{"compound": "HfTiFe8Zn2", "space_group": "#115", "system": "2 + 2 superlattice", "method": "GGA-PBEsol", "remark": "doubtful", "net magnetic moment μ [μB per atom]": 1.0}
{"compound": "MgLa2C2", "space_group": "I4/mmm", "method": "PET-OMAD-S (machine-learned potential)", "C11 [GPa]": 87.94, "C12 [GPa]": 91.00, "C13 [GPa]": 32.65, "C33 [GPa]": 113.5, "C44 [GPa]": 13.17, "highest zone-center phonon frequency of the computed cell [1/cm]": 486.5}
{"compound": "Y2AlSn2", "space_group": "#71", "method": "HSE", "calculated bandgap [eV]": 0.0}
{"compound": "Pd2AlCu", "space_group": "#123", "system": "1 + 1 superlattice", "method": "SevenNet-0 (machine-learned potential)", "average volume per atom [Å³ per atom]": 14}
{"compound": "rutile-type RuO2", "method": "SCAN", "electronic DOS in a window of about ±0.4 eV centered on the Fermi energy [states/eV per atom]": 0.584}
{"compound": "MgIrRuCoC", "space_group": "#25", "system": "2 + 2 superlattice", "method": "GGA-PBEsol", "ΔHf [eV/atom]": 0.0}
{"compound": "InGaPSb", "space_group": "#17", "method": "r²SCAN", "average volume per atom [Å³ per atom]": 27}
{"compound": "MoIr2Co", "space_group": "#40", "method": "GGA-PBEsol", "electronic DOS in a window of about ±0.4 eV centered on the Fermi energy [states/eV per atom]": 0.801, "largest atomic spin magnetic moment [μ_B]": 0.000}
{"compound": "PdTe2", "space_group": "P-3m1", "method": "r2SCAN+D3(BJ)", "K0 [GPa]": 63, "experiment": "bulk modulus = 59 GPa (trigonal layered CdI2-type, powder, 300 K, high-pressure XRD)"}
{"compound": "LiTlCl4", "space_group": "#12", "method": "PET-OMat-S+D3(BJ) (machine-learned potential)", "ΔHf [eV/atom]": -1.3}
{"compound": "HfScNb2", "space_group": "#35", "method": "GGA-PBEsol", "ΔHf [eV/atom]": 0.1}
{"compound": "In3GaTeSeS2", "space_group": "Pm", "system": "1 + 1 superlattice", "method": "HSE", "calculated bandgap [eV]": 1.4}
{"compound": "MoWIr2Co4", "space_group": "#38", "system": "1 + 1 superlattice", "method": "MACE-MPA-0 (machine-learned potential)", "θD^el [K]": 447.8}
{"compound": "Ti2Co4CuRh", "space_group": "P4/mmm", "system": "1 + 1 superlattice", "method": "r²SCAN", "remark": "doubtful", "aggregate shear-wave velocity VS [km/s]": 3.314, "θD^el [K]": 477.8}
{"compound": "Mn4FeCoGe2", "space_group": "#115", "system": "1 + 1 superlattice", "method": "GGA-PBEsol", "remark": "doubtful", "ΔHf [eV/atom]": -0.2}
{"compound": "CsRbAgCuTe2", "space_group": "P3m1", "system": "1 + 1 superlattice", "method": "r²SCAN", "hole conductivity effective mass (directional harmonic mean) [m₀]": 0.197}
{"compound": "NiAs-type ScTe", "space_group": "#194", "method": "optPBE-vdW", "electronic DOS in a window of about ±0.4 eV centered on the Fermi energy [states/eV per atom]": 0.871}
{"compound": "MgZnPN3", "space_group": "Cm", "system": "1 + 1 superlattice", "method": "r²SCAN", "average volume per atom [Å³ per atom]": 11}
{"compound": "Hf3Zr3MnInBi", "space_group": "#143", "system": "2 + 2 superlattice", "method": "DFT-LDA", "remark": "doubtful: it includes the strain energy of another functional's geometry", "ΔHf [eV/atom]": -0.2}
{"compound": "Sr2SiGeO6", "space_group": "Pmma", "system": "2 + 2 superlattice", "method": "rigid-ion Morse (force field)", "K0 [GPa]": 207}
{"compound": "Sn6TeSe", "space_group": "Pmmm", "system": "1 + 1 superlattice", "method": "DFT-LDA", "remark": "doubtful", "electronic DOS in a window of about ±0.4 eV centered on the Fermi energy [states/eV per atom]": 0.457}
{"compound": "Cd4CoCu3", "space_group": "#123", "method": "DFT-LDA", "K0 [GPa]": 132}
{"compound": "PdGa", "space_group": "#221", "method": "MS2", "ΔHf [eV/atom]": -0.6, "experiment": "PdGa (P213): formation enthalpy = -143 kJ/mol (give or take 0.024, by high-temperature direct synthesis calorimetry)"}
{"compound": "Y3Sc3Zn2N2", "space_group": "#166", "system": "2 + 2 superlattice", "method": "PET-MAD-S 1.6 (machine-learned potential)", "ΔHf [eV/atom]": -1.0}